Calculated properties

When YIr2B2 (Fddd, No. 70) is calculated with r2SCAN meta-GGA, the computed bandgap energy is 0.00 eV. We ran r²SCAN+D3(BJ) on In2AlGaSe6 (R3m, No. 160) (uniaxial [11-20] strain of +0.75%) and found that its mean lateral strain ε_lat is -0.216 %. When Hf3Nb2C4 (C2/m, No. 12) is calculated with PET-MAD-S 1.6 (machine-learned potential), the bulk modulus is 200 GPa. We ran DD-RSH-CAM on SrSbAsO6 (P312) (+3% shear strain between [1-100] and [0001]) and found that its computed bandgap energy is 6.90 eV. When Pd2Ag2Sn3 (Amm2, No. 38) is calculated with DFT (PBEsol), the electronic DOS in a window of about ±0.2 eV centered on the Fermi energy is 0.408 states/eV per atom. We ran DFT (PBEsol) on PbHgS2 (P4/mmm, No. 123) (lattice fixed to that of PbCdS2) and found that its electronic DOS in a window of about ±0.2 eV centered on the Fermi energy is 0.226 states/eV per atom and its average band velocity magnitude at EF is 7.259 10⁵ m/s. When CaLa2Ag6 (P6/mmm) (-2.4% uniaxial strain along [11-20], other dimensions held) is calculated with r2SCAN meta-GGA, the mean nearest-neighbour (NN) spacing is 2.886 angstrom, the distance from calcium to the closest atom in its first coordination shell is 3.247 angstrom and the maximum distance from Ca to its first-shell neighbors is 3.731 angstrom. When Na3LiB4C4 (P-6m2, No. 187) is calculated with DFT (PBEsol), the formation enthalpy is -0.09 eV/atom. When Ba4AsTe2I (I4/mmm, No. 139) is calculated with r2SCAN meta-GGA, the cell volume per atom is 43.0 Å³/atom. In experiments on unstrained Pb3O4 (P42/mbc), the volume is 18.20 Å³/atom (293 K, diffraction). We ran PET-OMat-S (machine-learned potential) on red lead (Pb3O4) (uniaxial [110] strain of -2.4%) and found that its cell volume per atom is 19.4 Å³/atom. When SrLi2SiTe4 (I222, No. 23) is calculated with PET-MAD-S 1.6 (machine-learned potential), the formation enthalpy is -1.02 eV/atom. When La2InO2 (I4/mmm, No. 139) ((001) in-plane biaxial strain of +1.6%) is calculated with r²SCAN+SOC (remark: doubtful: the average over energy may be far from the value at the Fermi level itself, and can even change the other way), the electronic DOS in a window of about ±0.2 eV centered on the Fermi energy is 0.963 states/eV per atom. When NbBAsO (P4/nmm) is calculated with r2SCAN meta-GGA, the cell volume per atom is 12.9 Å³/atom. We ran rev-vdW-DF2 on Mn6SiC2F6 (P-31m, No. 162) and found that its magnetic moment is 1.20 μB per atom. We ran GFN1-xTB (tight binding) on Al2PAs (Pmn21, No. 31) (uniaxial [010] strain of +1.2%) and found that its cell volume per atom is 21.6 Å³/atom. When CsSrCaO6I (R3, No. 146) is calculated with r2SCAN meta-GGA (remark: doubtful), the direction-averaged hole mass mh (harmonic mean) is 3.554 mₑ. We ran r2SCAN meta-GGA on lead zinc tungstate (Pb2ZnWO6) (I4/m, No. 87) and found that its computed bandgap energy is 2.73 eV. We ran DFT (PBEsol) on tetragonal caesium perrhenate (I41/amd, No. 141) (remark: doubtful) and found that its mean nearest-neighbour (NN) spacing is 1.968 angstrom. We ran OFR2 on VW3C2N2 (P3m1, No. 156) and found that its electronic DOS in a window of about ±0.2 eV centered on the Fermi energy is 0.270 states/eV per atom. We ran HSE06 hybrid DFT on Sr4Bi2O (I4mm, No. 107) and found that its computed direct band gap is 1.638 eV. When W2GaC (R-3m, No. 166) is calculated with HSE12s, the electronic DOS in a window of about ±0.2 eV centered on the Fermi energy is 0.647 states/eV per atom and the average band velocity magnitude at EF is 4.472 10⁵ m/s. We ran DFT (PBEsol) on TaV2N3 (R32) and found that its electronic DOS in a window of about ±0.2 eV centered on the Fermi energy is 0.117 states/eV per atom, its arithmetic mean of the Voigt and Reuss shear moduli is 253.9 GPa, its polycrystalline Young's modulus (Hill) is 615.2 GPa, its elastic stiffness coefficient c11 is 640.7 GPa, its elastic stiffness coefficient c12 is 216.7 GPa and its elastic stiffness coefficient c13 is 149.0 GPa. When CaLi (Pm-3m, No. 221) is calculated with mBEEF, the cell volume per atom is 31.6 Å³/atom. We ran r2SCAN meta-GGA on La3Fe2O3P2 (I4/mmm) (remark: doubtful: the differences between the cells may be largely numerical noise or rounding) and found that its distance from phosphorus to the closest atom in its first coordination shell is 1.858 angstrom and its maximum distance from P to its first-shell neighbors is 1.858 angstrom.